First-principles data

- Cu₄Hg₂SiGeS₈ (Pm), -1% uniaxial strain along [100]: HSE06 longest distance from Hg to its first shell of neighbours 2.588 Å, mean transverse strain 0.258 %
- zirconium molybdenum oxide ZrMo₂O₈ (C2/m), +3.38% shear strain between [100] and [010]: rVV10 (remark: without LO-TO splitting) top optical phonon 955 cm-1
- Sc-Cu-Ga compound ScCu₂Ga (P4/mmm): PET-OMAD-S (machine-learned potential) (remark: without LO-TO splitting) top optical phonon 236 cm-1
- SrBi2ZrO6 (R-3): MACE-MPA-0 (machine-learned potential) volume 16.9 Å³/atom
- TaNbCo6Al4 (I4/mmm), -1.5% biaxial strain in the (001) plane: r2SCAN lattice constant a 3.878 Å, lattice constant c 19.00 Å, density 8.547 g/cm³, mean distance to the nearest neighbour 2.464 Å, shortest distance from Ta to its first shell of neighbours 2.664 Å, longest distance from Ta to its first shell of neighbours 2.742 Å
- Zr-Au-Al compound ZrAuAl (P6₃/mmc), -3% uniaxial strain along [11-20]: LDA density of states within about 0.2 eV of the Fermi level 0.649 states/eV per atom
- ZrIn2Ga (I4/mmm): r2SCAN volume 20.6 Å³/atom
- lanthanum zinc silicide La₃Zn₂Si (P4/mmm): SG4 volume 24.8 Å³/atom
- LiLuS2 (P-3m1): SevenNet-0 (machine-learned potential) energy of formation -1.82 eV/atom
- zinc silicide Zn₃Si (P6₃/mmc): MACE-MPA-0 (machine-learned potential) volume 15.5 Å³/atom
- Ag2TiSTe2 (Cmc21): r2SCAN (remark: doubtful: the cells may differ in a second way, such as a distortion that only some of them made, so their differences needn't come from the stated change) density 6.323 g/cm³, mean distance to the nearest neighbour 2.522 Å, lattice constant a 13.43 Å, lattice constant b 6.807 Å, lattice constant c 6.329 Å, mean distance from S to its 4 nearest neighbours 2.457 Å
- Ba-Rh-Ga compound BaRhGa₃ (I4mm): PBEsol density of states within about 0.2 eV of the Fermi level 0.603 states/eV per atom, shear modulus (Hill average) 25.16 GPa, Young's modulus (Hill average) 67.15 GPa, elastic constant C11 103.4 GPa, elastic constant C12 30.99 GPa, elastic constant C13 59.91 GPa
- CdHgSTe (Cm), +2.4% shear strain between [010] and [001]: PBEsol energy relative to the unstrained cell 0.837 meV/atom, shear stress 0.379 GPa
- MnPd2In (Fm-3m), +0.75% biaxial strain in the (001) plane: LAK density of states within about 0.2 eV of the Fermi level 0.397 states/eV per atom, mean Fermi velocity 8.748 10⁵ m/s, spin polarisation near the Fermi level -17.14 %, largest spin moment on one atom 4.193 μB; vs experimental value: unstrained MnPd2In (cubic, Fm-3m): ordered moment = 4.3 μB (for Mn, 4.2 K)
- Sr₂InO₃H (I4mm): r2SCAN (remark: without LO-TO splitting) top optical phonon 1008 cm-1
- hafnium platinum sulfide HfPtS₄ (P-3m1): r2SCAN+rVV10 volume 20.6 Å³/atom
- chalcopyrite AgGaS2 (I-42d), +2.4% uniaxial strain along [110]: AM05 (remark: without LO-TO splitting) top optical phonon 346 cm-1; vs experimental value: unstrained AgGaS2 (I-42d): highest zone-centre phonon = 368 cm⁻¹ (a transverse E mode)
- Ni2TiAl (Fm-3m): r2SCAN lowest optical phonon at the zone centre (negative if imaginary) 114.7 cm⁻¹
- silver zinc germanide Ag₄Zn₂Ge (Cmmm): HSE06 volume 17.7 Å³/atom
- Ag-Zn-In compound AgZnIn (F-43m): SG4 lowest optical phonon at the zone centre (negative if imaginary) 114.5 cm⁻¹
- TiRhCuAl (F-43m): HSE06 density of states within about 0.2 eV of the Fermi level 0.604 states/eV per atom, mean Fermi velocity 3.913 10⁵ m/s, shear modulus (Hill average) 59.91 GPa, Young's modulus (Hill average) 161.4 GPa, elastic constant C11 216.9 GPa, elastic constant C12 155.7 GPa
- lanthanum indium germanide La₂In₃Ge (Pmm2): HSE06 computed band gap 0.00 eV
- MgHfSiO₅ (Cc), on the lattice of MgTiSiO5: B3LYP computed smallest direct gap 6.750 eV
- Ca-Ag-Ga compound Ca₂Ag₃Ga (Cm): PET-OMat-S (machine-learned potential) lowest optical phonon at the zone centre (negative if imaginary) 62.13 cm⁻¹